Within DFT (r2SCAN), tetragonal CeAmIn6 (P4/mmm, tetragonal) is found to have a formation energy of -0.51 eV per atom.
Li5SbS (P4/mmm) was studied in DFT (r2SCAN), where its nearest-neighbour Li–S distance equals 2.54 Å, its minimum Li–Li interatomic distance equals 2.73 Å and its nearest-neighbour Li–Sb distance equals 2.82 Å.
Within DFT (r2SCAN), CsAu3Ga2 (Pnma) is found to have a volume per atom of 22.9 Å³ per atom. When it is measured, the volume is 22.58 Å³/atom (293 K, diffraction).
Within DFT (r2SCAN), tetragonal Sc2Ru5B2Sb (P4/mbm, tetragonal) is found to have an ωp of 3.58 eV, an rms Fermi velocity ⟨v_F²⟩^(1/2) of 3.63 ×10⁵ m/s, a ρ·λ of 16.2 ×10⁻¹⁶ Ω m², a minimum plasma frequency of 2.43 eV, a highest plasma frequency ωp in any direction of 5.16 eV and a resistivity scaling figure of merit ρλ for the best axis of 8.80 ×10⁻¹⁶ Ω m².
Within DFT (r2SCAN), tetragonal Sr2MgRh4Ge3 (P-4m2, tetragonal) is found to have a λ at the reflectance dip of 520 nm and a dip reflectance of 50 %.
cubic ScMgPt2 (Fm-3m, cubic) was studied in DFT (r2SCAN), where its average QTAIM atomic volume of Sc equals 9.7 Å3, its average QTAIM atomic volume of Mg equals 5.3 Å3 and its average QTAIM atomic volume of Pt equals 25.8 Å3.
Within hybrid DFT (HSE06), CuCrHfSe4 (Imma) is found to have a theoretical minimum vertical gap between the valence and conduction bands of 0.73 eV.
monoclinic TlAgCrCl6 (C2, monoclinic) was studied in r2SCAN+U+rVV10, where its nearest-neighbour Cr–Cl distance equals 2.32 Å, its nearest-neighbour Ag–Cl distance equals 2.48 Å and its nearest-neighbour Tl–Cl distance equals 3.05 Å.
Within DFT (r2SCAN), monoclinic La3C3Cl2 (P2_1/c, monoclinic) is found to have an elastic tensor component C44 of 27.3 GPa, an elastic tensor component C55 of 19.6 GPa, an elastic tensor component C66 of 19.4 GPa, an elastic tensor component C15 of -10.0 GPa, an elastic tensor component C25 of -10.1 GPa and an elastic tensor component C35 of -4.6 GPa.
CuAuZn3 (Cmcm) was studied in DFT (r2SCAN), where its theoretical band gap equals 0.00 eV.
CsPbAlSe3 (Cmcm) was studied in r2SCAN+rVV10, where its Bader partial charge averaged over Cs sites equals 0.81 e, its Bader partial charge averaged over Pb sites equals 0.96 e, its Bader partial charge averaged over Al sites equals 2.17 e and its Bader partial charge averaged over Se sites equals -1.31 e.
monoclinic In6Sn5 (C2/m, monoclinic) was studied in DFT (r2SCAN), where its n(Sn 5p) per atom summed over filled states equals 2.4 and its normalized first moment of the occupied Sn 5p projected density of states about EF equals -2.93 eV.